First-principles data

crystal & symmetry & system & functional & remark & result & experimental value \\
\hline
HfZrSe$_{4}$ & P4/mmm & - & PBE & - & theoretical density 6.840 g/cm³; avg. NN distance r$_{NN}$ 2.843 Å; lattice constant a 4.650 Å; unit-cell parameter c 6.575 Å; mean distance d$_{avg}$ of the 8 nearest atoms from the Zr site 2.855 Å & - \\
MgZn$_{2}$O$_{3}$ & P3m1 & (0001) in-plane biaxial strain of -0.75% & r2SCAN & - & energy relative to the unstrained structure 1.032 meV atom⁻¹; average in-plane normal stress (+ tensile, − compressive) -1.789 GPa & - \\
α-trigermanium tetranitride & - & (11-20) in-plane biaxial strain of +3% & PBEsol & - & strain perpendicular to the (11-20) plane -2.153 % & - \\
BaFe2ZrO6 & P4/mmm & - & LAK & - & electronic density of states near the Fermi level (within about 0.2 eV) 0.315 states/eV per atom; spin polarisation near the Fermi level -37.53 %; maximum site-projected spin moment 3.999 μB & - \\
ScInN$_{2}$ & P3m1 & - & mBJ & doubtful & hole effective mass (harmonic mean over directions) 1.427 m_e & - \\
SrSnN2 & P4/nmm & at 20 GPa & r2SCAN & - & lattice constant a 3.824 Å; unit-cell parameter c 7.957 Å; theoretical density 6.690 g/cm³; avg. NN distance r$_{NN}$ 2.089 Å & - \\
GaAl$_{3}$As$_{4}$ & Amm2 & +3% axial strain along [100] at fixed cross-section & PBEsol & - & lowest q = 0 optical phonon frequency ν$_{opt}$ (minus sign if imaginary) 64.67 1/cm & - \\
CuIn2 & I4/mmm & - & PBE+D3(BJ) & - & atomic volume 19.9 Å3/atom & - \\
H-lanthanum orthoborate & - & - & MACE-MPA-0 (machine-learned potential) & without LO-TO splitting & highest optical phonon frequency at Γ 1230 1/cm & - \\
Zr2Ti4NbN7 & R-3m & - & PBE & - & lattice constant a 3.096 Å; unit-cell parameter c 53.10 Å; theoretical density 6.384 g/cm³; avg. NN distance r$_{NN}$ 2.178 Å; smallest first-neighbour distance of zirconium 2.247 Å; first-shell Zr bond distance (max.) 2.257 Å & - \\
nickel hexathiohypodiphosphate & C2/m & - & rVV10 & - & lattice constant a 5.873 Å; b 10.17 Å; unit-cell parameter c 6.622 Å; theoretical density 3.264 g/cm³; avg. NN distance r$_{NN}$ 2.144 Å; conventional unit-cell parameter β 107.1 deg & a = 5.811, b = 10.089, c = 6.628 Å (monoclinic layered, on the paper's own axes) \\
HfTi$_{2}$C$_{3}$ & I4/mmm & - & MACE-MPA-0 (machine-learned potential) & - & ΔH$_{f}$ -0.88 eV per atom & - \\
BaPd$_{5}$ & P6/mmm & - & PBE & - & atomic volume 19.8 Å3/atom & - \\
CoFe & R-3m & - & PBE & doubtful: it includes the strain energy of another functional's geometry & ΔE relative to C2/m -79.08 meV atom⁻¹ & - \\
Ga$_{3}$AlN$_{2}$P$_{2}$ & P3m1 & - & PBEsol & - & electronic density of states near the Fermi level (within about 0.2 eV) 0.090 states/eV per atom & - \\
FePI & Pmn21 & - & PBEsol & - & incompressibility 104 GPa & - \\
Cs$_{2}$LiMoF$_{6}$ & Fm-3m & - & CHGNet 0.3.0+D3(BJ) (machine-learned potential) & - & atomic volume 16.7 Å3/atom & - \\
Ga$_{2}$SeS & - & ultrathin sheet & SevenNet-l3i5+D3(BJ) (machine-learned potential) & without LO-TO splitting & highest optical phonon frequency at Γ 309 1/cm & - \\
GeBi2S2Te2 & - & sheet, +1.6% uniaxial strain in its plane, at right angles to a shortest lattice vector & WC & - & calculated lowest direct bandgap 1.004 eV & - \\
m-zirconium(IV) oxide & - & - & PBE & - & lowest q = 0 optical phonon frequency ν$_{opt}$ (minus sign if imaginary) 100.5 1/cm & - \\
Al$_{2}$NP & P3m1 & under 15 GPa pressure & PET-OMAD-S+D3(BJ) (machine-learned potential) & - & lowest q = 0 optical phonon frequency ν$_{opt}$ (minus sign if imaginary) -65.07 1/cm & - \\
LiICl2 & R-3m & - & PBE & - & atomic volume 35.0 Å3/atom & - \\
CdZnSSe & P3m1 & (0001) in-plane biaxial strain of +1.2% & HSE06@PBE & - & calculated electronic band gap 2.00 eV & Cd0.5Zn0.5S0.5Se0.5 (wurtzite, P63mc): band gap 2.45 eV (film, 300 K, optical transmission) \\
antiperovskite Cu$_{3}$PdN & - & - & r2SCAN & - & atomic volume 11.4 Å3/atom & - \\